| Formula | Space group | Case | Method | Remark | Calculated direct band gap [eV] | expt. |
|---|---|---|---|---|---|---|
| Mg₂STe | P3m1 | biaxially strained by -2.4% in the (112̄0) plane | PBEsol0 | - | 2.895 | - |
| In₃GaP₄ | Amm2 | at a pressure of 6 GPa | PBE0 | - | 2.398 | In0.75Ga0.25P (P63mc): band gap = 1.6 eV (nanostructure, 10 K, photoluminescence assigned to band-to-band emission) |
| Al₄PSb₃ | P4̄m2 | strained +3% in shear between [001] and [110] | GLLB-SC | - | 1.491 | - |
| Pb₃ZrTi₂O₉ | Pmm2 | - | DFT-HSE06 | - | 3.620 | - |
| Sc₂InGaO₆ | R3 | (0001) in-plane biaxial strain of -3.6%, no out-of-plane cell relaxation | DFT-PBEsol | - | 3.768 | - |
| CsCl-type CsBr | Pm-3m | +2.4% biaxial strain in the (110) plane | HSE06@PBE | - | 5.577 | unstrained CsBr (Pm-3m): band gap = 7.18 eV |
| HfZrO₄ (HZO) | R3̄m | - | DFT-PBE | - | 3.619 | - |
| Tl2As2SnS6 | P-3 | - | GW (G0W0@PBE) | - | 1.759 | band gap = 1.68 eV (powder, diffuse reflectance) |
| GeSi₄C₅ | P3m1 | - | PBE0@PBE | - | 4.548 | - |
| gamma-gallium(II) selenide | R3m | - | HSE06@PBE | - | 1.396 | band gap = 2.1 eV (Photoluminescence) |
| SnSiO₄ | P3̄m1 | - | HSE06@PBE | - | 3.501 | - |
| Ce2ZrO6 | P-3m1 | - | DFT-PBE | - | 1.743 | - |
| NaLiNb2O6 | R3 | - | DFT-PBEsol | - | 3.156 | - |
| 2H-gallium(III) phosphide | - | biaxially strained by -0.8% in the (101̄0) plane | GW (G0W0@PBE) | - | 1.962 | GaP (P63mc): band gap = 2.19 eV (nanostructure, film, 10 K, photoluminescence excitation) |
| Na₂GeO₃ (sodium germanate) | Cmc2₁ | - | DFT-PBEsol | - | 3.265 | - |
| ilmenite-type potassium metaantimonate | - | - | PBE0@PBE | - | 5.598 | - |
| Sb₂SSeI₂ | Pmn2₁ | strained +1.8% in shear between [100] and [001] | HSE06@PBE | - | 2.139 | - |
| La₄MgOS₆ | P6₃mc | - | DFT-PBE | - | 2.808 | - |
| β-germanium(IV) nitride | - | initial structure: P63 | DFT-PBEsol | - | 2.132 | - |
| Ge₂CO₂ | I4̄m2 | - | mBJ | - | 3.090 | - |
| SnSi₃C₄ | P3m1 | biaxially strained by +3% in the (0001) plane | GW (G0W0@PBE) | - | 3.456 | - |
| 1T-hafnium diselenide | P3̄m1 | - | PBE+SOC | doubtful: the gap is so narrow that the bands may be crossed or inverted | 1.111 | smallest direct gap = 2.02 eV (1T, reflectivity) |
| orthorhombic calcium chloride | Pnnm | (010) in-plane biaxial strain of +2.4%, no out-of-plane cell relaxation | DFT (LDA) | - | 4.868 | unstrained CaCl2 (Pnnm): band gap = 10.5 eV (single crystal, XPS and quantum yield) |
| YNbO₄ (yttrium niobate) | Cmmm | - | WC | - | 2.390 | YNbO4 (monoclinic fergusonite, C2/c): band gap = 4.55 eV (powder, UV-vis diffuse reflectance) |